Simulation summary

Calculations on Eu2FeH6 (Fm-3m) (+1% biaxial strain in the (001) plane) with N12 yield a largest spin moment on one atom of 6.663 μB, an energy relative to the unstrained cell of 0.844 meV/atom and a mean in-plane stress, positive in tension of 1.348 GPa.
Calculations on Fr2Cs3RbH6 (#8) with PET-MAD-S 1.6 (machine-learned potential) yield a bulk modulus of 11 GPa.
Calculations on LaAlF6 (#225) with DD-RSH-CAM yield a computed band gap of 14.08 eV.
Calculations on Zn4PbGeO8 (#216) with DFT (PBEsol) yield a volume of 11.3 Å³/atom.
With DFT (PBEsol), we obtain for Ba2SbZnN (#123) a bulk modulus of 45 GPa.
With M06-SX, we obtain for LaY2Al9 (#166) a density of states within about 0.4 eV of the Fermi level of 0.364 states/eV per atom.
With HSEsol, we obtain for GaAl2N3 (#71) (+1.5% equibiaxial strain in (010), other strain components zero) a computed smallest direct gap of 3.842 eV. Measurements on GaAl2N3 (alloy, P63mc) find a band gap of 4.87 eV (film, optical transmittance and reflectance).
With r2SCAN-L, we obtain for KRbMgZn2Se4 (#8) a hole mass (harmonic mean over directions) of 1.170 m_e and an energy of mixing from Rb2MgZn2Se4 and K2MgZn2Se4 in the C2/m structure of 1.375 meV/atom.